Crystal	Space group	Case	Method	Remark	Result	experimental value
W2Mo2S7Se	Pm, monoclinic	ε_biax = -1.5% in the (001) plane	r2SCAN meta-GGA	-	computed smallest direct gap 1.481 eV	-
Pb2SnHfO6	P4/mmm	-	DFT-LDA	-	mean electron mass 0.27 electron masses	-
CsCl	Pm-3m	-	DFT-LDA	-	static permittivity 7.2	static permittivity = 7.2 (table mostly at 300 K)
SbSI	P21/m	-1.5% uniaxial strain along [100]	PBE+D3(BJ)	doubtful: the cells may differ in a second way, such as a distortion that only some of them made, so their differences needn't come from the stated change	energy relative to the unstrained cell 0.653 meV/atom	-
Hg2AsCl	P3m1, trigonal	-	PBE+D3(BJ)	-	density of states within about 0.2 eV of the Fermi level 0.172 states/eV per atom	-
ZrS2	Pca21, orthorhombic	+0.75% uniaxial deformation along [100]	DFT (PBEsol)	-	lowest optical phonon at the zone centre (negative if imaginary) 85.34 cm⁻¹	-
Sc2GaN3	C2/m, monoclinic	-	DFT (PBE)	-	mean distance from the Ga site to its 6 nearest neighbours 2.202 Å	-
ZrNbN2	P4/mmm, tetragonal	-3% uniaxial deformation along [110]	DFT (PBEsol)	-	density of states within about 0.2 eV of the Fermi level 0.434 states/eV per atom	-
WS3	Pm-3m, cubic	ε_biax = +2.4% in the (111) plane	DFT (PBEsol)	-	mean in-plane stress, positive in tension 2.487 GPa	-
Sc2LuAlO6	P-6m2, hexagonal	-	SevenNet-0 (machine-learned potential)	-	elastic constant C44 78.40 GPa; Poisson's ratio (Hill average) 0.321; longitudinal speed of sound in a polycrystal 6.950 km/s; transverse speed of sound in a polycrystal 3.571 km/s; elastic Debye temperature 518.2 K	-
In2GaAl2P5	Cm, monoclinic	ε_biax = +2.25% in the (100) plane	MACE-MPA-0 (machine-learned potential)	-	energy relative to the unstrained cell 10.69 meV/atom; mean in-plane stress, positive in tension 3.236 GPa	-
SnPtS2Se2	P3m1, trigonal	applied [11-20]–[0001] shear of +1.12%	rev-vdW-DF2	-	mean distance to the nearest neighbour 2.555 Å; shortest distance from Sn to its first shell of neighbours 2.614 Å; longest distance from Sn to its first shell of neighbours 2.701 Å	-
Ge4SSe2Te	Pm	+1% uniaxial strain along [010], other dimensions held	HSE06@PBE	-	computed band gap 0.89 eV	-
SiSn	Pmma, orthorhombic	ε_biax = -3.6% in the (100) plane	PET-MAD-S 1.6 (machine-learned potential)	without LO-TO splitting	top optical phonon 422 cm⁻¹	-
AlMoN2	P-3m1, trigonal	with the lattice vectors of VMoN2	r2SCAN meta-GGA	without LO-TO splitting	top optical phonon 709 cm⁻¹	-
In2Al2P3As	R3m, rhombohedral	-	HSE06 hybrid DFT	-	computed smallest direct gap 1.679 eV	-
WMoTe4	P-6m2, hexagonal	ε_biax = +2% in the (0001) plane	rev-vdW-DF2	-	strain normal to the (0001) plane -1.021 %	-
GeSiO4	P21/c, monoclinic	ε_biax = +1.2% in the (010) plane	DFT (PBE)	-	longest distance from Si to its first shell of neighbours 1.872 Å; strain normal to the (010) plane -1.151 %	-
cubic BAs	F-43m, cubic	+1% (001) biaxial strain, out-of-plane dimension fixed	DFT-LDA	-	computed band gap 1.10 eV	unstrained BAs (cubic, F-43m): band gap = 1.81 eV
Ni2GeSi	Pmn21, orthorhombic	+2% axial strain along [100] at fixed cross-section	DFT (PBE)	-	density of states within about 0.2 eV of the Fermi level 0.285 states/eV per atom; energy relative to the unstrained cell 3.258 meV/atom; uniaxial stress, positive in tension 3.943 GPa	-
cinnabar-type HgSe	-	ε_biax = +0.75% in the (0001) plane	HSEsol	-	computed smallest direct gap 1.276 eV	unstrained HgSe (F-43m): band gap = 0.0 eV (zero-gap material)
NbW2MoS8	Imm2	-4.5% uniaxial strain along [001], other dimensions held	PBE+D3(BJ)	-	computed band gap 0.00 eV	-
Bi6TeSe5	P3m1, trigonal	-	DFT (PBEsol)	-	computed band gap 0.00 eV	-
β-tin Si	I41/amd, tetragonal	+2.4% uniaxial deformation along [110]	DFT (PBEsol)	-	lattice constant a 4.818 Å; lattice constant c 2.612 Å; density 3.077 g/cm³; mean distance to the nearest neighbour 2.496 Å; shortest distance from Si to its first shell of neighbours 2.496 Å; longest distance from Si to its first shell of neighbours 2.612 Å	unstrained Si (cubic, Fd-3m): density = 2300 kg/m³
Hf2ZrVSi4	Pmm2	-	PET-MAD-S 1.6 (machine-learned potential)	without LO-TO splitting	top optical phonon 382 cm⁻¹	-
CdSn3O4	Cm	-	PW91	-	energy of formation -1.06 eV per atom	-
HfTiSi4	F222, orthorhombic	-1% uniaxial deformation along [001]	DFT (PBE)	-	longest distance from Si to its first shell of neighbours 3.294 Å; mean transverse strain 0.160 %	-
Tm2NiS4	Fd-3m, cubic	-	DFT (PBE)	-	energy of formation -1.70 eV per atom	-
ZrHfO4	P-4m2	-1% biaxial strain in the (001) plane	HSE06@PBE	-	computed smallest direct gap 6.410 eV	-
Ta4Nb2N3	C2/m, monoclinic	-	DFT (PBEsol)	-	computed band gap 0.00 eV	-
InGaN2	P3m1	-	PBE+D4	-	computed band gap 0.26 eV	In0.5Ga0.5N (alloy, wurtzite, P63mc): band gap = 1.75 eV (film, 295 K, optical absorption)
Pb2MgMoO6	Fm-3m, cubic	-	MACE-MPA-0 (machine-learned potential)	-	shear modulus (Hill average) 57.56 GPa; Young's modulus (Hill average) 150.7 GPa; energy relative to the I4/m structure 11.84 meV/atom; Poisson's ratio (Hill average) 0.309; longitudinal speed of sound in a polycrystal 5.095 km/s; transverse speed of sound in a polycrystal 2.678 km/s	-